Simulation summary

(11-20)-oriented CdSSeZn surface (space group No. 160), film thickness 10.0 Å by GGA-PBE -> calculated direct band gap 1.739 eV [experimental value: Cd0.5Zn0.5S0.5Se0.5 (wurtzite, P63mc): band gap 2.45 eV (film, 300 K, optical transmission)]
SSeZr (space group No. 156), sheet, 2 layers thick by DFT-LDA -> calculated direct band gap 1.088 eV